Calculated properties

Formula & Space group & Functional & Mean atomic volume [A^3/atom] & observed \\
\hline
TlS & P21/c & r2SCAN+rVV10 & 28.2 & TlS (I4/mcm): volume = 25.76 Å³/atom (diffraction) \\
Ta3MoB2 & Fmm2, No. 42 & PBE & 13.3 & - \\
W3TeI4 & P-1, No. 2 & r2SCAN+D4 & 31.0 & - \\
CsLuSe2 & P63/mmc, No. 194 & r2SCAN+rVV10 & 30.5 & - \\
KAgPdBr6 & R3, No. 146 & r2SCAN+rVV10 & 27.3 & - \\
rhombohedral KNbO3 & - & HSE06 & 13.0 & KNbO3 (P4mm): volume = 12.98 Å³/atom (diffraction) \\
Y2RuRh & Fm-3m, No. 225 & r²SCAN & 19.7 & - \\
La12Mg3Ni2 & I4/mmm, No. 139 & r²SCAN & 32.1 & - \\
NbW9 & P4/mmm & r²SCAN & 16.1 & - \\
elpasolite Cs2NaCeF6 & - & HSE06 & 20.2 & - \\
KAlSi & P63/mmc, No. 194 & LAK & 28.2 & - \\
LiTi2Cl6 & P-1 & r2SCAN+U+rVV10 & 22.0 & - \\